DFT results

compound & space group & case & theory & remark & result & experiment \\
\hline
Ge3C & P21/m & - & r²SCAN & - & formation energy 0.8 eV per atom & - \\
MgBi2O5 & Cmcm & at 3 GPa & rSCAN & - & computed VBM–CBM gap 0.0 eV & - \\
pyrite-type platinum diantimonide & No. 205 & - & GGA-PBE & without LO-TO splitting & highest Γ-point phonon frequency 186 cm^-1 & highest zone-centre phonon 202 cm⁻¹ (single crystal, 295 K, far-infrared reflectivity) \\
monoclinic MoCrAs₄ & No. 3 & - & GGA-PBEsol & - & net magnetic moment μ 0.0 Bohr magnetons per atom & - \\